DFT results

compound	space group	system	theory	remark	result	experiment
(110)-oriented orthorhombic Cd3SeS2 surface	Cmc21	18.8-Å-thick slab	DFT-LDA	-	electron affinity 4.88 eV	-
tetragonal Ni4AgCuSnSb	I-4m2	-	GGA-PBEsol	-	formation energy -0.12 eV/atom	-
orthorhombic Sr2Cu6P5	Fmmm	arsenic substitutional on phosphorus (AsP) (site 3 of 3), 1 in every 10 substituted	GGA-PBE	-	density of states within about 0.4 eV of the Fermi level 0.232 states/eV per atom	-
trigonal MgZn5O6	P-3m1	aluminum substitutional on zinc (AlZn) (site 3 of 3), doped with 6.67% aluminum	GGA-PBE	-	lattice constant a 3.063 Å; lattice constant c 14.97 Å; mean distance from the doped site to its 6 nearest neighbours 1.972 Å; change in volume per atom 0.733 %	-
tetragonal ordered Si0.25Ge0.75	P-4m2	-	GGA-PBE	-	density 4.444 g/cm³; mean distance to the nearest neighbour 2.452 Å; mean distance from Si to its 4 nearest neighbours 2.442 Å; mean distance from Ge to its 4 nearest neighbours 2.469 Å	-
rock salt tantalum(IV) carbide	-	-	RPBE	doubtful	density of states within about 0.4 eV of the Fermi level 0.300 states/eV per atom	-
VAg3	Pm-3m	-	MACE-MPA-0 (machine-learned potential)	without LO-TO splitting	highest zone-center phonon 142 cm-1	-
cubic AlB3P4	P-43m	-	r²SCAN	-	calculated band gap 1.20 eV	-
(10-10)-oriented rhombohedral Mg5Au surface	R32	7.7-Å-thick slab	DFT-LDA	-	density of states within about 0.2 eV of the Fermi level 0.487 states/eV per atom	-
rhombohedral Pb2HfZrO6	R3m	-	HSE06@PBE	-	calculated widest gap near the Fermi level 4.124 eV; calculated gap between filled and empty levels 4.124 eV	-
rock-salt HfN	Fm-3m	neutral B interstitial, 32-atom cell, N-rich	rev-vdW-DF2	doubtful: it includes the strain energy of another functional's geometry	formation energy 4.06 eV	-
SnSiGeC3	Cm	-	GGA-PBEsol	-	bulk modulus 175 GPa	-
gallium monophosphide (GaP)	-	-	GFN1-xTB (tight binding)	-	volume 22.5 Å³/atom	volume = 20.24 Å³/atom (diffraction)
(110)-oriented tetragonal Hf2Au surface	I4/mmm	11.3-Å-thick slab	GGA-PBEsol	-	density of states within about 0.2 eV of the Fermi level 1.097 states/eV per atom	-
TiFeSb	F-43m	Nb substituting for Ti, 1 in 8	PET-OMat-S (machine-learned potential)	-	substitution energy -0.01 eV	-
(010)-oriented orthorhombic Ti3MoN2 surface	Imm2	6.2-Å-thick slab	r²SCAN	-	surface energy 1.99 J/m2	-
orthorhombic BaSrHf2O6	Cmmm	-	MACE-MPA-0 (machine-learned potential)	-	elastic Debye temperature 471.3 K	-
cubic ZrOs	Pm-3m	-	GGA-PBE	-	density of states within about 0.2 eV of the Fermi level 0.200 states/eV per atom; mean Fermi velocity 9.122 10⁵ m/s	-
monoclinic CdMg3ZnO5	Cm	-	PBE+D4	doubtful	hole mass (harmonic mean over directions) 2.101 m_e	-
1T-niobium(IV) selenide	-	nanosheet, 2L	GGA-PBE	-	work function 4.98 eV	NbSe2 (P63/mmc): work function = 5.9 eV
(110)-oriented cubic Cs2CaZnBr6 surface	Fm-3m	11.8-Å-thick slab	GGA-PBE	-	calculated smallest direct gap 2.598 eV	-
orthorhombic AlInBPAs2	C2221	-	MACE-MPA-0+D3(BJ) (machine-learned potential)	-	shear modulus (Hill average) 30.48 GPa; Young's modulus (Hill average) 80.81 GPa; highest zone-centre vibration of the computed cell 403.0 cm⁻¹; energy of mixing from In2BPAs2 and Al2BPAs2 in the I-4m2 structure 9.872 meV/atom	-
(010)-oriented ottemannite ditin trisulfide surface	-	3.8-Å-thick slab	GGA-PBE	-	ionization potential 5.66 eV	Sn2S3 (Pnma): ionisation energy = 4.66 eV (single crystal, XPS valence band edge and secondary electron cutoff)
Hf3Nb5C8	Amm2	-	r²SCAN	-	volume 11.7 Å³/atom	-